{"formula": "Ru3Ir intermetallic", "sg": "Imm2, No. 44", "xc": "DFT (PBEsol)", "lattice parameter along the a axis [Å]": 2.700, "cell parameter along the b axis [Å]": 8.544, "lattice parameter c [Å]": 4.680, "density [g/cm³]": 15.24, "mean distance to the closest neighbouring atom [Å]": 2.641, "shortest interatomic distance d_min [Å]": 2.640}
{"formula": "ZnCd2Hg3S3Te3", "sg": "Cm", "case": "neutral Te-on-Hg antisite (site 2 of 2), 36-atom cell, from the pure elements", "xc": "r2SCAN meta-GGA", "E_form [eV]": 1.86}
{"formula": "Al2AsBi (11-20)", "sg": "P3m1, No. 156", "case": "4.2 Å film", "xc": "HSE06 hybrid DFT", "calculated electronic band gap [eV]": 2.17}
{"formula": "Mo", "case": "film, in (111) orientation,, about 8 Å thick", "xc": "vdW-DF2", "electronic density of states near the Fermi level (within about 0.2 eV) [states/eV per atom]": 0.767}
{"formula": "In2BPAs2", "sg": "I-4m2", "case": "Fe substituting for B, 1 in 5", "xc": "DFT (PBE)", "remark": "doubtful: the moment doesn't fit the electron count, so bands are partly filled on this k-mesh", "calculated electronic gap between occupied and empty levels [eV]": 0.000}
{"formula": "LiCuPb", "sg": "P63/mmc", "case": "(11-20) surface, 7.0 Å film", "xc": "r2SCAN meta-GGA", "electronic density of states near the Fermi level (within about 0.2 eV) [states/eV per atom]": 0.385}
{"formula": "TiWNi4", "sg": "C2/m", "xc": "PET-OMat-S (machine-learned potential)", "remark": "without LO-TO splitting", "highest-frequency Γ mode without LO–TO splitting [1/cm]": 272}
{"formula": "vanadium tin sulfide (VSnS4)", "sg": "C2/m, No. 12", "case": "free-standing 2D crystal, 2 layers", "xc": "r2SCAN+D3(BJ)", "remark": "doubtful: so small a gap may close between the k-points", "calculated electronic band gap [eV]": 0.05}
{"formula": "zirconium tin telluride (ZrSnTe4)", "sg": "P2/m, No. 10", "case": "point defect Sn_Te^{0} (next to 2 Sn and 1 Zr), 24-atom cell", "xc": "DFT-LDA", "electronic density of states near the Fermi level (within about 0.4 eV) [states/eV per atom]": 0.432}
{"formula": "zinc tin nitride (ZnSnN2)", "sg": "Pca2_1, No. 29", "xc": "r2SCAN meta-GGA", "remark": "doubtful: it includes the strain energy of another functional's geometry", "ΔEf [eV atom⁻¹]": 0.00}
{"formula": "In2Ga3As3Sb2", "sg": "Cm", "case": "neutral Sb-on-In antisite (next to 1 As and 3 Sb), 30-atom cell", "xc": "DFT (PBEsol)", "remark": "doubtful", "net spin magnetisation per cell [Bohr magnetons]": 0.445, "max. atomic spin moment ms [Bohr magnetons]": 0.072}
{"formula": "aluminum arsenide (AlAs)", "sg": "I-4m2, No. 119", "case": "point defect Ge_As, under -1% of biaxial strain in the (001) plane, 1 in 27", "xc": "PBEsol+D3(BJ)", "remark": "doubtful", "net spin magnetisation per cell [Bohr magnetons]": 0.472, "max. atomic spin moment ms [Bohr magnetons]": 0.121}
{"formula": "copper titanium sulfide (Cu4TiS4)", "sg": "I-42m, No. 121", "case": "(0 0 1) surface, 10.5 Å film", "xc": "DFT (PBEsol)", "surface energy [J m-2]": 0.34}
{"formula": "MgGeN2 (11-20)", "sg": "R-3m, No. 166", "case": "4.4 Å film", "xc": "DFT (PBEsol)", "calculated electronic band gap [eV]": 0.00, "measured": "MgGeN2 (Pna21): band gap 4.28 eV (film, optical transmittance)"}
{"formula": "ordered Cd0.75Zn0.25Te0.5Se0.5", "sg": "Cmm2, No. 35", "xc": "Stillinger-Weber (force field)", "bulk modulus K [GPa]": 52}
{"formula": "Co3PtGeSi3", "sg": "R3, No. 146", "case": "point defect Ga_Co, 16.7% Ga", "xc": "DFT (PBE)", "electronic density of states near the Fermi level (within about 0.4 eV) [states/eV per atom]": 0.489}
{"formula": "Ni3N", "sg": "P6322", "xc": "SCAN", "electronic density of states near the Fermi level (within about 0.4 eV) [states/eV per atom]": 0.615}
{"formula": "Cr", "case": "film, in (111) orientation,, about 11 Å thick, with Co for the outermost Cr", "xc": "rVV10", "work function φ [eV]": 4.76}
{"formula": "rhombohedral NdAlO3", "xc": "DFT (PBEsol)", "lattice parameter along the a axis [Å]": 5.300, "lattice parameter c [Å]": 12.85, "density [g/cm³]": 6.987, "mean distance to the closest neighbouring atom [Å]": 1.986, "average nearest-neighbor distance around Al (CN = 6) [Å]": 1.887, "measured": "a = 5.322, c = 12.929 Å (neutron powder diffraction), density 7030 kg/m³"}
{"formula": "InAl2N3", "sg": "Cmc21", "xc": "DFT (PBE)", "lattice parameter along the a axis [Å]": 9.831, "cell parameter along the b axis [Å]": 5.654, "lattice parameter c [Å]": 5.250}
{"formula": "ordered In0.4Al0.6P0.8As0.2 (11-20)", "sg": "R3m, No. 160", "case": "6.0 Å film", "xc": "DFT-LDA", "ionisation energy [eV]": 5.47}
{"formula": "Ge2SbAlSe5", "sg": "P3m1, No. 156", "case": "free-standing 2D crystal, 1 layer", "xc": "LDA+SOC", "remark": "doubtful", "conduction band minimum below the vacuum level [eV]": 5.28}
{"formula": "TaNb3", "sg": "Fm-3m", "xc": "DFT (PBEsol)", "electronic density of states near the Fermi level (within about 0.2 eV) [states/eV per atom]": 1.454, "average Fermi velocity [10⁵ m/s]": 5.384}
{"formula": "zinc blende GaSb (1 1 0)", "sg": "F-43m, No. 216", "case": "13.2 Å film", "xc": "DFT (PBE)", "conduction band minimum below the vacuum level [eV]": 4.08, "measured": "electron affinity 4.06 eV (single crystal, (110) face, photoelectric threshold minus gap)"}
{"formula": "zirconium niobium molybdenum carbide (Zr2NbMoC4)", "sg": "P-1, No. 2", "case": "point defect Si_C (next to 2 Mo, 1 Nb and 3 Zr), 1 in 16", "xc": "DFT (PBE)", "electronic density of states near the Fermi level (within about 0.4 eV) [states/eV per atom]": 0.356}
{"formula": "Sn3GeO8", "sg": "P2/m", "case": "neutral Li interstitial, 24-atom cell, from the pure elements", "xc": "LAK", "remark": "doubtful: it includes the strain energy of another functional's geometry", "E_form [eV]": -0.68}
{"formula": "barium silicide (BaSi2)", "sg": "P6/mmm, No. 191", "case": "(11-20) surface, 8.2 Å film", "xc": "PW91", "electronic density of states near the Fermi level (within about 0.2 eV) [states/eV per atom]": 0.304}
{"formula": "epsilon-Cu3Sn (1 0 0)", "sg": "Pmmn, No. 59", "case": "6.4 Å film", "xc": "DFT-LDA", "work function φ [eV]": 4.86}
{"formula": "ordered MoSeTe0.75S0.25", "case": "free-standing 2D crystal", "xc": "SevenNet-l3i5 (machine-learned potential)", "ΔEf [eV atom⁻¹]": -0.53}
{"formula": "In2SeS", "case": "neutral In-on-Se antisite in a sheet, 36-atom cell", "xc": "HSEsol", "remark": "doubtful: differences from other cells or methods may come from unequal k-meshes, smearings or other settings", "net spin magnetisation per cell [Bohr magnetons]": 1, "max. atomic spin moment ms [Bohr magnetons]": 0.086}
{"formula": "ordered W0.5Mo0.5Ge0.75Si1.25", "sg": "Pm, No. 6", "xc": "r2SCAN meta-GGA", "electronic density of states near the Fermi level (within about 0.4 eV) [states/eV per atom]": 0.130}
{"formula": "Al8AsP7", "sg": "P3m1", "xc": "DFT (PBEsol)", "calculated electronic band gap [eV]": 1.70}